HfSi2N4 (R3m) by HSE06@PBE => computed Eg^dir 3.676 eV
monoclinic HfPtS4 (P2/m) by HSE06@PBE => computed Eg^dir 1.880 eV
rhombohedral ordered Cd0.5Zn0.5O (R3m), uniaxial strain ∥ [0001]: +3% by B3LYP => computed Eg^dir 1.622 eV
trigonal ordered Mg0.5Cd0.5S0.5Te0.5 (P3m1) by GW (G0W0@PBE) => computed Eg^dir 1.638 eV
tetragonal MgZn2O3 (I-4m2) by HSE06@PBE => computed Eg^dir 3.245 eV [measured: MgZn2O3 (alloy, P63mc): band gap 3.99 eV (film, optical transmission)]
InAlP2 (P-4m2), +1% uniaxial strain along [001], other dimensions held by WC => computed Eg^dir 1.567 eV [measured: In0.5Al0.5P (zincblende random alloy, F-43m): smallest direct gap 2.6 eV (film, low-temperature optical absorption)]
orthorhombic Ba3HfTi2O9 (Pmm2), +0.8% equibiaxial strain in (001) by DFT (r2SCAN) => computed Eg^dir 2.896 eV
ScIn2YN4 (C2/m) by DFT (PBEsol) => computed Eg^dir 1.963 eV
orthorhombic ordered Sn0.5Ge0.5S (Pmc21), in the PbGeS2 lattice by rev-vdW-DF2 => computed Eg^dir 1.249 eV
α-LiAlO2 (R-3m), +1.5% biaxial strain in the (0001) plane, other dimensions held by GW (G0W0@PBE) => computed Eg^dir 8.914 eV
hexagonal ordered W0.5Mo0.5SeTe (P-6m2) by hybrid DFT (HSE06) => computed Eg^dir 0.889 eV
rhombohedral MgZnHfSnO6 (R3) by DFT (LDA) => computed Eg^dir 3.225 eV
orthorhombic Li2GeO3 (lithium metagermanate) (Cmc21), -0.8% equibiaxial strain in (001) by HSE06@PBE => computed Eg^dir 5.622 eV [measured: unstrained Li2GeO3 (Cmc21): optical gap 6.0 eV]
monoclinic ordered Ge1.5Si1.5N4 (Pm), +0.8% equibiaxial strain in (001) by DFT (r2SCAN) => computed Eg^dir 3.846 eV
orthorhombic LiBiTi2O6 (Pmm2) by DFT (PBE) => computed Eg^dir 3.117 eV
Hf2SnGeO8 (Immm), -0.5% biaxial strain in the (100) plane by DFT (PBEsol) => computed Eg^dir 1.998 eV
tetragonal Mg2Pb3Se5 (I4/mmm), uniaxial strain ∥ [100]: -0.8% by DFT (PBE) => computed Eg^dir 0.697 eV
trigonal TiSnS4 (P-3m1), -0.8% equibiaxial strain in (0001) by hybrid DFT (HSE06) => computed Eg^dir 1.326 eV
trigonal ordered Ga0.5Al0.5As (P3m1), -0.8% equibiaxial strain in (0001) by GW (G0W0@PBE) => computed Eg^dir 1.599 eV
orthorhombic AlB3As4 (Amm2) by HSE06@PBE => computed Eg^dir 1.165 eV
orthorhombic Ga3Al3NAs5 (Pmm2), (001) plane strained biaxially by +1.6%, remaining dimensions unchanged by HSE06@PBE => computed Eg^dir 1.138 eV
Li4TiO4 (Cmcm) by WC => computed Eg^dir 4.679 eV
monoclinic Sn2Mo2N5F5 (Pm), +0.75% [001]/[010] shear strain by RPBE (remark: doubtful: the cells may differ in a second way, such as a distortion that only some of them made, so their differences needn't come from the stated change) => computed Eg^dir 0.925 eV
zinc-blende ZnSe (F-43m), uniaxial strain ∥ [111]: +2% by DFT (PBE) => computed Eg^dir 1.108 eV [measured: unstrained ZnSe (zincblende, F-43m): band gap 2.82 eV (0 K)]